Task: estimate the LDA result for CCl₃F₃Si (C2/m, no. 12) (remark: doubtful: it includes the strain energy of another functional's geometry).
Answer: formation energy -1.56 eV per atom

Task: estimate the PBEsol result for AgTlTe2 (I-42d).
Answer: formation energy -0.07 eV per atom
When AgTlTe2 (phase not stated) is measured, the formation enthalpy is -71.5 kJ/mol (298 K, EMF).

Q: What does SCAN+rVV10 give for Y₄AsSb₃ (Cmmm, no. 65) (remark: doubtful: it includes the strain energy of another functional's geometry)?
A: The formation energy is -1.40 eV per atom.

Q: What does r2SCAN give for Sn₂MgPbS₄ (Cmmm, no. 65)?
A: The formation energy is -0.74 eV per atom.

Task: estimate the r²SCAN+rVV10 result for MoSnS₄ (P2/m, no. 10).
Answer: formation energy -0.58 eV per atom

Q: What does PBEsol give for CsIBr (Cm, no. 8) (Cm site ordering, fraction of unlike pairs = 25%)?
A: The formation energy is -1.33 eV per atom.

Q: What does vdW-DF give for InPtZrLi (P4/nmm, no. 129)?
A: The formation energy is -0.63 eV per atom.

Task: estimate the r2SCAN result for CaSrCsO₆I (R3, no. 146) (remark: doubtful: two programs disagree under PBEsol).
Answer: formation energy -1.92 eV per atom

Task: estimate the r2SCAN result for Pb₂AuSrGe (I4mm, no. 107).
Answer: formation energy -0.37 eV per atom

Q: What does OFR2 give for Mo₂Co₄NbTa (P4̄m2, no. 115) (remark: doubtful: it includes the strain energy of another functional's geometry)?
A: The formation energy is 0.18 eV per atom.

Task: estimate the r2SCAN result for Ni₇LaO₁₂ (Im3̄, no. 204).
Answer: formation energy -1.42 eV per atom

Q: What does optB88-vdW give for Al₆Pt₂Mo₂Nb (Cm, no. 8) (remark: doubtful: it includes the strain energy of another functional's geometry)?
A: The formation energy is -0.34 eV per atom.

Q: What does WC give for BZO (I4/mcm, no. 140) (remark: doubtful: it includes the strain energy of another functional's geometry)?
A: The formation energy is -3.54 eV per atom.
Measurements on BaZrO3 (Pm-3m) find a formation enthalpy of -1780 kJ/mol (298 K, Barin's thermochemical tables).

Task: estimate the SevenNet-0 (machine-learned potential) result for GaAlIn₂Ti₂Hf₂ (Pmm2, no. 25).
Answer: formation energy -0.35 eV per atom

Q: What does r2SCAN give for Pt₆CoFe₅ (Immm, no. 71)?
A: The formation energy is -0.33 eV per atom.

Q: What does r²SCAN+rVV10 give for Hf4Se2TeS5 (Cm)?
A: The formation energy is -1.67 eV per atom.